Ni3Co3Fe(10-10) surface (P63/m) by r²SCAN -> surface energy σ 2.62 J m⁻²
Ti2AsTe2 (R-3m) by r2SCAN+D4 -> volumetric mass density 6.08 g/cm³, E_hull (compound itself excluded from the hull) -4 meV per atom, DOS at the Fermi level 0.45 per eV per atom
Ir2AsO6 (C2/m) by r2SCAN+rVV10 -> volumetric mass density 10.26 g/cm³, E_hull (compound itself excluded from the hull) 245 meV per atom, cohesive energy per atom 4.77 eV/atom, DOS at the Fermi level 0.22 per eV per atom
rock-salt calcium telluride (Fm-3m) by r2SCAN+rVV10 -> volumetric mass density 4.35 g/cm³, E_hull (compound itself excluded from the hull) -998 meV per atom, cohesive energy per atom 4.29 eV/atom [observed: density 4.33 g/cm³ (B1), cohesive energy 662 kJ/mol (heats of formation)]
CuLi2As(0001) surface (P63/mmc) by RPBE (remark: on (0001), next to As, Cu and Li) -> dissociation barrier of adsorbed N2 (RPBE) 4.57 eV, dissociative adsorption barrier of gas-phase N2 (RPBE) 4.40 eV, RPBE dissociative adsorption energy of N2 (adjacent fragments) 3.70 eV, N2 dissociation TS energy (RPBE) 4.404 eV
GaSr2N(010) surface (Pnma) by r²SCAN -> surface energy σ 0.61 J m⁻²
RbCd2Cl5 (Cmcm) by HSE -> theoretical band gap E_g 4.90 eV
Rh2BaSi2(110) surface (P21/c) by r²SCAN (remark: on (110), next to Ba, Rh and Si) -> r2SCAN N2* dissociation barrier 2.57 eV, r²SCAN barrier height E_b for dissociative chemisorption of gaseous N2 1.91 eV, final-state energy for N2 dissociation onto adjacent sites (r2SCAN) 0.19 eV, r2SCAN TS energy for N2 dissociation relative to the gas-phase molecule and clean surface 1.907 eV
CaMg2N2 (P-3m1) by r2SCAN+rVV10 -> B_0 113 GPa
MnCoCuGe2 (Pmma) by r²SCAN -> formation energy E_f of the most favorable swap defect between two different elements 0.37 eV
KSnSO4F (P-1) by HSE -> E_form -1.83 eV/atom
barium thiosilicate (Pnma) by r²SCAN -> splitting between the lowest and next conduction bands at the conduction band minimum 0.05 eV, closest approach in energy of the top valence band to the next lower band around the VBM 0.00 eV, minimum eigenvalue of the hole effective-mass tensor 1.25 m₀, effective hole mass m_h* along the direction of largest mass 1.88 m₀, energy separation between the VBM and the opposite-spin valence band edge 0.00 eV, splitting between the top two valence bands at the VBM 0.08 eV
AlPd6(10-10) surface (R-3m) by r2SCAN+rVV10 -> surface energy σ 1.94 J m⁻²
pyrochlore lutetium stannate by r2SCAN+rVV10 -> volumetric mass density 8.54 g/cm³, E_hull (compound itself excluded from the hull) -33 meV per atom, cohesive energy per atom 6.11 eV/atom
Nd2Zr2O7 (Fd-3m) by r²SCAN -> shear modulus G 94 GPa, Young modulus 240 GPa [observed: shear modulus 86 GPa (powder), Young's modulus 219 GPa (powder)]
TiCuGa2 (P4/mmm), (101) surface by r2SCAN+rVV10 -> vacuum work function 4.34 eV
SbAsSe3 (Pnma) by r2SCAN+D4 -> B_0 30 GPa
Ni8MnY3 (R3m) by r²SCAN -> E_form -0.35 eV/atom
Tb6C3Se2 (C2/m) by r²SCAN -> Wulff shape elongation 1, flatness of the equilibrium crystal habit 1.065, fractional area of the dominant set of symmetry-equivalent faces on the Wulff polyhedron 59 %, Wulff-averaged surface energy 0.88 J m⁻², 5 nm particle formation energy -0.974 eV/atom, Wulff shape sphericity Ψ 0.84
Ca3Ba4 (I4/mmm) by r²SCAN -> B_0 12 GPa
In2MgGeO6(10-17) surface (R3) by r²SCAN -> surface energy σ 1.41 J m⁻²
Cd7Mg16GeTe8Se16 (Pm) by HSEsol -> volume per atom 28.6 Å³ per atom
Sn4TiO10 (P-1), point defect Fe_i by the study of a defect in HSE06 (in r2SCAN's lattice) -> HSE06 ionization energy of the deepest defect level, measured from the nearer band edge 1.71 eV
LiScO2 (R-3m), (10-14) surface by r²SCAN -> surface energy σ 0.96 J m⁻²
Cs3Tl(TeO3)2 (P-3) by HSE -> total magnetic moment per atom 0.00 μB/atom
Te4O9 (R-3) by the study of doping limits (r2SCAN+rVV10, against HSE06's band edges) -> upper limit of the Fermi level under n-type doping, measured down from the CBM 0.47 eV, p-type doping limit above the VBM 1.02 eV
VTe4 (P4/mcc) by r2SCAN+rVV10 -> E_form -0.24 eV/atom
lithium triniobate (P21/c), point defect Li_Nb by the study of a defect in DD-RSH-CAM (with r2SCAN's lattice and size correction) -> donor ionisation energy E_C − E_D calculated with DD-RSH-CAM 3.16 eV, depth of the deepest CTL from the closest band edge (DD-RSH-CAM functional) 2.84 eV
tetragonal perovskite strontium stannate by r²SCAN -> volume per atom 13.3 Å³ per atom [observed: SrSnO3 (Pnma): volume 13.07 Å³/atom (diffraction)]
InVO4 (Cmcm), neutral In vacancy, In-rich by r2SCAN+rVV10 -> E_f 9.96 eV
In3MnBi12O28(010) surface (P1) by r²SCAN -> surface energy σ 0.68 J m⁻²
Ti5Ga2N3 (R-3m), point defect B_i by r²SCAN -> E_b of one added B atom -0.95 eV, relaxation volume Ω_rel of an interstitial boron atom 0.5 Å3, net cell magnetic moment change ΔM for one added B atom 0.00 μB